First-principles data

hybrid DFT (HSE06) run on Zr3CoBi (P21/m, no. 11) finished: density of states within about 0.2 eV of the Fermi level = 0.570 states/eV per atom
hybrid DFT (HSE06) run on NbCo2 (P63/mmc, no. 194), under biaxial strain of +1.6% in the (0001) plane, other dimensions fixed (remark: doubtful: the cells may be in different spin or electronic states, so their differences needn't come from the stated change) finished: density of states within about 0.4 eV of the Fermi level = 0.519 states/eV per atom, spin polarisation near the Fermi level = -9.67 %, largest spin moment on one atom = 2.132 μB
r2SCAN+D3(BJ) run on NaLiTa2O6 (R3, no. 146), R3 chemical order, 50% hetero-pairs finished: volume = 11.9 Å³/atom
DD-r2SCANH run on LaGaN2 (P3121, no. 152), uniaxial [0001] strain of -3.6% finished: calculated band gap = 4.16 eV
r2SCAN+D3(BJ) run on Bi2Sb2STe5 (R3m, no. 160) finished: mean electron mass = 0.24 m_e
DFT (PBEsol) run on Ti8AgPdZn2 (I4/mmm, no. 139), uniaxial [001] strain of +0.5% finished: density of states within about 0.4 eV of the Fermi level = 0.779 states/eV per atom, energy relative to the unstrained cell = 0.032 meV/atom, uniaxial stress, positive in tension = 0.251 GPa
DFT (r2SCAN) run on BeCu4S5 (R3m, no. 160), under biaxial strain of +1% in the (11-20) plane, other dimensions fixed finished: mean distance to the nearest neighbour = 2.210 Å, shortest distance from S to its first shell of neighbours = 2.136 Å, longest distance from S to its first shell of neighbours = 2.309 Å
DFT (r2SCAN) run on ZnTiF6 (Fm-3m, no. 225), at 8 gigapascals finished: volume = 13.7 Å³/atom
rVV10 run on C8H2Br4O4 (C2/m, no. 12) finished: energy of formation = -0.46 eV/atom
DFT (PBEsol) run on VMo2S4 (C2/m, no. 12), uniaxial [001] strain of +2.4% finished: longest distance from S to its first shell of neighbours = 2.578 Å, mean transverse strain = -0.656 %
DFT (r2SCAN) run on Ca8Pd (Fm-3m) finished: volume = 39.7 Å³/atom
DFT (r2SCAN) run on CsO2Cl (Cmcm, no. 63), -1.5% equibiaxial strain in (100) finished: calculated smallest direct gap = 3.135 eV
SevenNet-0 (machine-learned potential) run on Au3TeO3F3 (R3) (remark: doubtful: it relaxed to a cell whose proportions differ from the given one's by over 8%) finished: energy of formation = -0.65 eV/atom
mTASK run on Sc8Ge4P (R-3m, no. 166), at 5 gigapascals (remark: doubtful: the average over energy may be far from the value at the Fermi level itself, and can even change the other way) finished: density of states within about 0.4 eV of the Fermi level = 0.712 states/eV per atom
DFT (r2SCAN) run on Zr5Sb4 (P63/mcm, no. 193), -1% equibiaxial strain in (11-20) finished: density of states within about 0.4 eV of the Fermi level = 0.557 states/eV per atom, energy relative to the unstrained cell = 2.742 meV/atom, mean in-plane stress, positive in tension = -1.983 GPa
DFT (PBEsol) run on Nb3Ga4 (Immm, no. 71) finished: lattice constant a = 3.380 Å, lattice constant b = 3.886 Å, lattice constant c = 17.12 Å, density = 8.237 g/cm³, mean distance to the nearest neighbour = 2.503 Å
SOGGA11 run on FeCoIn (P3m1, no. 156) finished: net moment = 0.98 μB/atom
PET-OMat-S (machine-learned potential) run on PtSi (P63/mmc, no. 194), at the lattice parameters of PtGe finished: elastic constant C44 = 26.78 GPa, Poisson's ratio (Hill average) = 0.322, longitudinal speed of sound in a polycrystal = 3.914 km/s, transverse speed of sound in a polycrystal = 2.006 km/s, elastic Debye temperature = 256.7 K
SCAN run on CuRh2S4 (Fd-3m, no. 227), at the lattice parameters of CuRh2Se4 finished: density of states within about 0.4 eV of the Fermi level = 0.632 states/eV per atom
DFT (r2SCAN) run on Cd2IrO4 (P2/m, no. 10), at the lattice parameters of Mn2IrO4 finished: bulk modulus = 221 GPa
DFT (r2SCAN) run on CuHg2AlTe4 (Pmn21, no. 31) finished: median energy of the optical transitions = 3.504 eV
DFT (r2SCAN) run on CsCoS2 (Immm) finished: energy of formation = -0.87 eV/atom
rVV10 run on C6H3F3 (C2/c), at 1.5 GPa finished: volume = 9.7 Å³/atom; vs experiment: C6H3F3 (C2/c) at ambient pressure: volume 11.65 Å³/atom (233 K, diffraction)
r2SCAN+D3(BJ) run on C4H10N2O4 (P212121) finished: volume = 7.7 Å³/atom; vs experiment: volume 8.11 Å³/atom (diffraction)
PET-OMat-S (machine-learned potential) run on Nb2Rh (Fmmm, no. 69) finished: volume = 16.8 Å³/atom
DD-r2SCANH run on C4H8N2O4 (C2/m, no. 12) finished: calculated smallest direct gap = 6.771 eV
DSH+SOC run on LiBi4Nb3O14 (C2/c), +3% shear strain between [001] and [010] finished: calculated smallest direct gap = 4.546 eV; vs experiment: unstrained LiBi4Nb3O14 (C2/c): band gap 3.0 eV
DFT (r2SCAN) run on Pb5Mg2Se2Te5 (R3m, no. 160), under biaxial strain of +1.5% in the (0001) plane, other dimensions fixed finished: energy relative to the unstrained cell = 4.307 meV/atom, mean in-plane stress, positive in tension = 1.474 GPa
OFR2 run on NbO (P-6m2, no. 187) finished: volume = 11.0 Å³/atom; vs experiment: NbO (Pm-3m): volume 12.44 Å³/atom (diffraction)
DFT (r2SCAN) run on Pb3HgS4 (P-43m, no. 215) (remark: doubtful: the gap is so narrow that the bands may be inverted) finished: mean electron mass = 0.25 m_e
PET-MAD-S 1.6 (machine-learned potential) run on Hf4B2GeZn (P-6m2, no. 187) finished: shear modulus (Hill average) = 55.84 GPa, Young's modulus (Hill average) = 143.0 GPa, elastic constant C11 = 182.0 GPa, elastic constant C12 = 69.17 GPa, elastic constant C13 = 75.92 GPa, elastic constant C33 = 171.8 GPa
DFT (r2SCAN) run on Au4In3Sn3 (P3m1, no. 156) (remark: doubtful) finished: density of states within about 0.2 eV of the Fermi level = 0.287 states/eV per atom